gallium niobium carbide (GaNbC2) [P63mc, No. 186] / PET-OMat-S+D3(BJ) (machine-learned potential) / volume: 14 Å³/atom
hafnium(IV) telluride [P-3m1, No. 164], -1% isotropic strain within the (0001) plane / PBE+rVV10L / volume: 30 Å³/atom
platinum / DFT-PBEsol / volume: 15 Å³/atom; vs measured: volume 15.08 Å³/atom (diffraction)
ordered Hf0.25Ti0.75Si [Pm, No. 6], +1.2% isotropic strain within the (001) plane / DFT-PBE / volume: 16 Å³/atom
TiCo6Ge3Si3 [P-6m2, No. 187], at a pressure of 6 GPa / DFT-r2SCAN / volume: 12 Å³/atom
ordered InP0.5As0.5 [Ama2, No. 40] / MACE-MPA-0+D3(BJ) (machine-learned potential) / volume: 27 Å³/atom
HfWN2 [P-6m2] / PET-OMAD-S (machine-learned potential) / volume: 11 Å³/atom
cadmium monosulfide [P63/mmc, No. 194] / PBEsol+D3 / volume: 20 Å³/atom; vs measured: CdS (F-43m): volume 24.81 Å³/atom (diffraction)